Simulation summary

With PBEsol, we obtain for Ni$_3$Co$_3$FeMn (C2/m) (using the MnFePd$_3$Ni$_3$ cell parameters) a net magnetic moment μ of 1.63 Bohr magnetons per atom.
Calculations on ordered Zr$_{0.75}$Ti$_{0.25}$O$_2$ (Cmmm) with HSE06 yield a calculated minimum vertical band gap of 4.347 eV.
With r2SCAN, we obtain for InCu$_4$Pt (P$\bar{6}$m2) (using the PtNi$_4$In cell parameters) a density of electronic states g(E) within roughly 0.2 eV on either side of the Fermi level of 0.336 states/eV per atom.
Calculations on orthorhombic CuSrO$_2$ (+1% strain applied along the [010] axis) with HSE06 (remark: doubtful) yield a calculated band gap of 0.40 eV. Measurements on CuSrO2 (Cmcm) find an optical gap of 1.42 eV (roughly, for light polarised along the Cu–O chains, at 300 K, by optical absorption and photoreflectance, on a single crystal).
Calculations on Co2Pd2Cu (I4mm) with HSE06 (remark: doubtful: it includes the strain energy of another functional's geometry) yield a formation enthalpy of -0.06 eV per atom.
With BLYP, we obtain for SrLaVO4 (Cmcm) a net magnetic moment μ of 0.28 Bohr magnetons per atom.
With RPA@r²SCAN, we obtain for Al$_2$Mo (I4/mmm) a formation enthalpy of -0.10 eV per atom.
With HSE06+D3(BJ), we obtain for C$_{16}$H$_4$Cl$_4$N$_4$ (P$\bar{1}$) ((010) in-plane biaxial strain of -0.5%) a calculated band gap of 2.29 eV.